Computed values

Task: estimate the DFT-PBEsol result for KNi$_{2}$Se$_{2}$ (space group I4/mmm, #139).
Answer: unit cell dimension a 3.872 Å and cell parameter along the c axis 12.76 Å
In experiments on KNi2Se2 (I4/mmm), a = 3.909, c = 13.412 Å (300 K, diffraction).

Task: estimate the SevenNet-0 (machine-learned potential) result for IrNi$_{3}$Pd$_{2}$Pt$_{2}$Si$_{4}$ (space group Pm, #6).
Answer: G$_{VRH}$ 27.16 GPa, polycrystalline Young's modulus (Hill) 77.83 GPa, max. Γ phonon freq. (computed cell) 417.2 cm-1 and ΔH$_{mix}$ relative to Pt$_{3}$Pd$_{2}$Ni$_{3}$Si$_{4}$ (Pm) and Ir$_{3}$Pd$_{2}$Ni$_{3}$Si$_{4}$ (Pm) -8.117 meV per atom

Task: estimate the DFT-PBEsol result for the (100) surface of HZO (HfZrO$_{4}$) (space group P2$_{1}$, #4) (thickness t = 10.1 Å).
Answer: surface formation energy 1.7 J/m²

Q: What does DFT-PBE give for Co$_{2}$NiRh (space group Pmm2, #25)?
A: The unit cell dimension a is 2.593 Å, the b lattice parameter is 4.124 Å and the cell parameter along the c axis is 4.448 Å.

Q: What does DFT-PBEsol give for GeO$_{12}$SnTi$_{4}$ (space group C222, #21)?
A: The CBM effective mass is 2.44 m0.

Task: estimate the DFT-PBE result for the (11-20) surface of PdNi (space group R-3m) (4.0 Å film).
Answer: ⟨d$_{NN}$⟩ 2.498 Å, slab thickness d between the centres of the outermost atoms 2.707 Å and shortest interatomic contact 2.297 Å

Task: estimate the DFT-r2SCAN result for a neutral tungsten antisite on the molybdenum site (WMo) (site 3 of 3) in Mo$_{3}$SeTe$_{7}$W (space group P3m1, #156) (36 atoms per supercell).
Answer: calculated largest E$_{g}$ near the Fermi energy 0.481 eV and calculated HOMO-LUMO energy gap ΔE$_{HL}$ 0.481 eV

Q: What does r²SCAN+rVV10 give for BeBrCl (space group Ima2, #46) (remark: doubtful: it includes the strain energy of another functional's geometry)?
A: The enthalpy of formation is -1.5 eV/atom.

Q: What does DFT (LDA) give for a substitutional niobium impurity at the hafnium site (NbHf) (site 2 of 2) in Hf$_{2}$MoO$_{10}$W (space group Cm, #8) (on 1 of 4 sublattice sites)?
A: The density of states within about 0.4 eV of the Fermi energy is 0.055 states/eV per atom.

Q: What does HSE06@PBE give for GeTe (space group Ibam) (remark: doubtful: the step to a band edge, which was taken from another method's bands, may not hold here)?
A: The calculated electronic band gap is 0.4 eV.
Measurements on GeTe (amorphous) find an optical gap of 0.7 eV (298 K, Tauc extrapolation, optical absorption).

Task: estimate the DFT-PBEsol result for the (0001) surface of geikielite (magnesium metatitanate) (space group R$\bar{3}$, #148) (thickness t = 18.5 Å).
Answer: conduction band minimum below the vacuum level 2.4 eV

Task: estimate the DFT-PBE result for the (100) surface of NaPd$_{3}$ (space group I4/mmm, #139) (thickness t = 5.9 Å).
Answer: density of states within about 0.2 eV of the Fermi energy 0.860 states/eV per atom

Q: What does DFT-PBEsol give for Lu4SO5 (space group C2)?
A: The CBM effective mass is 0.36 m0.

Q: What does DFT-HSE06 give for a freestanding sheet of hafnium disulphide (HfS$_{2}$) (space group P6$_{3}$mc, #186) (4L)?
A: The calculated electronic band gap is 1.9 eV.
As measured, bulk HfS2 (P-3m1) has a band gap of 1.96 eV (indirect).

Task: estimate the r²SCAN+rVV10 result for Sb substituting for Ge (next to 4 Si) in Si5Ge4Sn (space group R3m) (25% Sb).
Answer: density of states within about 0.4 eV of the Fermi energy 0.332 states/eV per atom

Q: What does PBE+D4 give for the (100) surface of NaAuO2 (space group C2/m) (11.9 Å film)?
A: The conduction band minimum below the vacuum level is 4.7 eV.

Q: What does r²SCAN+rVV10 give for a substitutional tin impurity at the aluminum site (SnAl) (next to 1 Ga and 3 Se) in a sheet of Al$_{2}$GaInSe$_{3}$Te (on 1 of 8 sublattice sites) (remark: doubtful)?
A: The work function Φ is 4.6 eV.

Q: What does DFT (LDA) give for a substitutional scandium impurity at the zirconium site (Sc$_{Zr}$) in FeV$_{3}$Zr$_{2}$ (space group R$\bar{3}$m, #166) (25% Sc substitution)?
A: The density of states within about 0.4 eV of the Fermi energy is 1.077 states/eV per atom.

Q: What does MACE-MPA-0 (machine-learned potential) give for AsNb$_{2}$P$_{2}$Ta (space group Cm, #8)?
A: The cell volume per atom is 16 Å³ per atom.

Task: estimate the vdW-DF-C09 result for the (110) surface of CuAu-type NiPt (thickness t = 7.6 Å).
Answer: density of states within about 0.2 eV of the Fermi energy 1.646 states/eV per atom, spin polarization near the Fermi level -46.70 % and maximum atom-resolved spin moment 0.728 μB

Q: What does DFT (LDA) give for the (010) surface of Ti2N2O (space group Cc) (10.2 Å film)?
A: The ionization potential is 6.7 eV.

Task: estimate the DFT-r2SCAN result for Ba substituting for K in KNiPS4 (space group P42/mnm) (1 in 4).
Answer: net magnetic moment of the simulation cell (spin only) 1 μB and maximum atom-resolved spin moment 0.413 μB

Task: estimate the PET-OMat-S (machine-learned potential) result for a neutral lanthanum vacancy defect (VLa) in Pu2C3-type lanthanum sesquicarbide (La-rich environment, 40 atoms per supercell).
Answer: E$_{form}$ 2.1 eV

Q: What does DFT (LDA) give for a slab cut parallel to the (0001) plane of silicon nitride (Si$_{3}$N$_{4}$) (about 7 Å thick, with antimony in place of the outermost nitrogen)?
A: The ⟨d$_{NN}$⟩ is 1.784 Å, the thickness between the outermost atoms is 8.553 Å and the distance from a substituted site to the nearest host atom in the film is 2.882 Å.